Calculated properties

Crystal  Space group  System  Functional  Remark  net spin moment [μB/atom]  lab value
CaTiCu2  P4/mmm  -  MS2  -  0.13  -
Nb2Mo2Se5Te3  P3m1  -  N12-SX  -  0.08  -
Ti4CoIrAl4  P-1  -  PBEsol+SOC  -  0.07  -
Sc2TiInO  P4/mmm  on the lattice of Sc2TiAlO  LDA  -  0.00  -
YTiS  P4/nmm  -  r²SCAN+SOC  -  0.28  -
CaZrCo2  P4/mmm  constrained to the CaZrIr2 lattice  HSE12  -  0.46  -
FeBe3  P4/mmm  -  rVV10  not the ground state  0.00  -
Co2MnAl  P4/mmm  -  LDA (VWN)  -  1.01  Co2MnAl (Fm-3m): saturation moment per atom = 1.002 μB (polycrystal, 4.2 K, magnetisation at 70 kOe)
Ba3NiO4  R-3c  -  LDA+U  -  0.25  -
ScCo4Zn  F-43m  +4.5% [111] uniaxial strain  HSE06  -  1.16  -
Ce2TiAlO6  R-3  -  LDA  -  0.30  -
MnCo2Sn  Fm-3m  -1.5% uniaxial strain along [110]  OFR2  -  1.26  unstrained MnCo2Sn (Fm-3m): saturation moment per atom = 1.24 μB (low temperature compared to Tc, SQUID magnetometry)